Simulation summary

According to r²SCAN+D4, the wurtzite MgTe(10-10) surface (11.9 Å slab) has an ionization potential of 6.1 eV. According to HSE06@PBE, a sheet of Sn2SSe [Pmc21] (4 layers) (remark: doubtful) has an ionization potential of 4.7 eV. According to SCAN, the trigonal Ga<sub>2</sub>AlPAs<sub>2</sub>(11-20) surface [No. 156] (6.0 Å slab) has an ionization potential of 5.5 eV. According to r²SCAN+rVV10, the (010) surface of Mg2ZnO3 [Immm] (4.3 Å film) has an ionization potential of 5.2 eV. At the DFT-HSE06 level, the (11-20) surface of In3GaN4 [R3m] (8.6 Å film) shows an ionization potential of 5.8 eV. According to r²SCAN+D3(BJ), a 2D form of rhombohedral BiSbSeTe<sub>2</sub> [No. 160] (3 ML) (remark: doubtful) has an ionization potential of 4.8 eV. Experiment gives the (10-10) surface of ZnO (P63mc) an ionisation energy of 7.82 eV ((10-10) face). According to DFT-PBE, the ZnO(10-10) surface (11.4 Å slab) has an ionization potential of 5.8 eV. Experimentally, AlN (P63mc) has an ionisation energy of 9.5 eV (air-exposed epitaxial film, unchanged after sputter and anneal, synchrotron ARUPS). According to LAK, the cubic AlN(1 1 0) surface [No. 216] (4.7 Å slab) has an ionization potential of 5.3 eV. At the DFT-PBE level, the orthorhombic ordered Sn<sub>0.5</sub>Ge<sub>0.5</sub>O<sub>2</sub>(1 0 0) surface [No. 31] (9.2 Å slab) shows an ionization potential of 6.5 eV. According to revPBE+D3(BJ), the rhombohedral ordered Ga<sub>0.5</sub>Al<sub>0.5</sub>Sb(11-20) surface [No. 160] (8.7 Å slab) has an ionization potential of 4.5 eV. According to PBE+D3(BJ), a 2D form of monoclinic BiSbS<sub>3</sub> [No. 11] (2 ML) has an ionization potential of 5.9 eV. At the DFT-PBEsol level, the orthorhombic Ta<sub>2</sub>O<sub>5</sub>(0 1 0) surface [No. 59] (6.5 Å slab) shows an ionization potential of 5.6 eV. According to DFT-PBEsol, the β-BaZn<sub>2</sub>As<sub>2</sub>(1 0 1) surface [No. 139] (7.8 Å slab) has an ionization potential of 4.5 eV. At the PW91 level, the tetragonal In<sub>3</sub>As<sub>2</sub>Sb(1 0 0) surface [No. 119] (8.9 Å slab) shows an ionization potential of 4.6 eV. At the r²SCAN+rVV10 level, a 2D form of trigonal HfSSe [No. 156] (1 ML) (remark: doubtful) shows an ionization potential of 6.0 eV. According to DFT (LDA), a 2D form of rhombohedral ordered In<sub>0.5</sub>Ga<sub>0.5</sub>Se<sub>0.5</sub>Te<sub>0.5</sub> [No. 160] (3 ML) (remark: doubtful) has an ionization potential of 5.2 eV.